First-principles data

- manganese antimonide in P63/mmc: PBEsol mean atomic volume 18.8 Å3/atom; vs expt.: volume = 21.57 Å³/atom (diffraction)
- ordered Hg0.5Mg0.5Se0.5Te0.5 in R3m: LDA (remark: doubtful; without LO-TO splitting) highest optical phonon frequency at Γ 249 1/cm
- ordered In0.75Al0.25P in Cm, uniaxial [001] strain of -2.4%, laterally clamped: CHGNet 0.3.0 (machine-learned potential) elastic strain energy 2.989 meV/atom, applied uniaxial stress (σ > 0 for tension) -1.643 GPa
- Bi2GeSb2Te7 in P3m1: PBE0@PBE (remark: doubtful: the step to a band edge, which was taken from another method's bands, may not hold here) calculated minimum direct energy gap 0.888 eV
- MoNbP4Ta2 in P3m1: r²SCAN D_calc 9.041 g/cm³, average nearest-neighbor distance ⟨d_NN⟩ 2.507 Å, unit-cell edge length a 3.303 Å, c lattice constant 13.11 Å, ⟨d⟩ from the Nb site to its 6 NNs 2.531 Å
- Hf4VCN4 in R3m: PBEsol formation energy per atom -1.62 eV/atom
- D022 vanadium trialuminide in I4/mmm, ε_biax = +2.4% in the (001) plane: r²SCAN (001) out-of-plane strain -0.910 %
- ordered MgCl0.5Br1.5, freestanding sheet: PBE+D3(BJ) calculated bandgap energy 4.92 eV
- Cl5Cr2 in C2/c: LDA (remark: doubtful: the gap is so narrow that the bands may be inverted) effective mass of electrons 1.29 mₑ
- CaCl2Cs2H2 in P4/mmm, using the Rb2CaH2Cl2 cell parameters: r2SCAN+D3(BJ) orientationally averaged effective hole mass (harmonic average) 2.691 mₑ
- FeTi in Pm-3m, ε_biax = +3.6% in the (001) plane: LDA average Fermi velocity 3.772 10⁵ m/s
- AlAuSe2, freestanding sheet, +3% in-plane biaxial strain: rSCAN (remark: doubtful) EA 4.77 eV
- As2Se3Y4 in P-6m2: PBE mean atomic volume 28.0 Å3/atom
- Al5N3P2 in R-3m: PET-OMat-S (machine-learned potential) mean atomic volume 11.2 Å3/atom
- ordered In0.5Ga1.5O3 in R3, ε_biax = -1% in the (0001) plane: GFN1-xTB (tight binding) average in-plane stress (σ_xx + σ_yy)/2 (tensile > 0) -2.720 GPa
- PbSe5Sn4 in I4/mmm, +2.4% equibiaxial strain in (001), other strain components zero: PBEsol (remark: doubtful) elastic strain energy 13.45 meV/atom
- HfSiC2 in R3m: PBEsol (remark: doubtful) average high-frequency dielectric constant 12.29, long-wavelength index of refraction (isotropic average) 3.506
- GePbSi4 in P3m1: PET-MAD-S 1.6 (machine-learned potential) mean atomic volume 23.7 Å3/atom
- Al3InN4 in Cm, +1.5% uniaxial strain along [010]: PET-OMat-S (machine-learned potential) elastic strain energy 2.199 meV/atom, applied uniaxial stress (σ > 0 for tension) 3.843 GPa
- B2I8Zn in P-3m1: PBE+D3(BJ) calculated bandgap energy 0.39 eV
- In4Ga3BN8 in Pm: HSE06@PBE calculated minimum direct energy gap 1.318 eV
- Sn5CdO6 in Pm: LDA (remark: doubtful: it includes the strain energy of another functional's geometry) formation energy per atom -1.44 eV/atom
- Li3Ti4Cr2O13 in C2/m: PBE+U unit-cell edge length a 14.74 Å, lattice parameter b 3.715 Å, c lattice constant 9.790 Å, conventional-cell β 104.7 deg
- LiCoAl2 in Fm-3m: PBE (remark: without LO-TO splitting) highest optical phonon frequency at Γ 480 1/cm
- ordered Ge0.9Si0.1 in R3m, ε_biax = -1.2% in the (0001) plane: mBJ calculated bandgap energy 0.87 eV
- zinc-blende indium(III) nitride: SevenNet-l3i5 (machine-learned potential) incompressibility 126 GPa; vs expt.: InN (wurtzite, P63mc): bulk modulus = 140 GPa (300 K, adiabatic, derived from measured elastic constants)
- Ag3Ge2Zn3 in Pmm2, ε_biax = +0.8% in the (001) plane: PBE mean atomic volume 17.3 Å3/atom
- high quartz (silicon dioxide), ε_biax = +2% in the (10-10) plane: r²SCAN mean atomic volume 13.9 Å3/atom; vs expt.: unstrained SiO2 (P6222): volume = 13.23 Å³/atom (diffraction)
- BaHg in Pm-3m, ε_biax = -1% in the (001) plane: PET-OMat-S (machine-learned potential) (remark: without LO-TO splitting) highest optical phonon frequency at Γ 66 1/cm
- SnZnO2 in Pmma: rVV10 mean atomic volume 18.3 Å3/atom
- VTi3Si4 in Pm, on the lattice of HfTi3Si4: LDA calculated bandgap energy 0.00 eV
- Ni5Pd2 in R-3m, spin-polarized, FM: PBEsol DOS spin polarization near E_F -63.21 %, maximum site-projected spin moment 0.733 μ_B